DFT results

[PET-OMAD-S (machine-learned potential)] potassium orthotungstate [No. 12] (remark: without LO-TO splitting): highest zone-center phonon = 916 cm-1 [expt.: highest zone-centre phonon 927 cm⁻¹ (powder, Raman spectroscopy)]
[PET-MAD-S 1.6 (machine-learned potential)] SnSi₄CGe₄ [No. 8]: elastic Debye temperature = 426.4 K
[DFT-LDA] Cu3Au-type Pt₃Sn: volume = 15.7 Å³/atom [expt.: volume 16.00 Å³/atom (diffraction)]
[PET-OMAD-S (machine-learned potential)] Pd₃Cd₃Bi₂ [No. 6]: bulk modulus = 84 GPa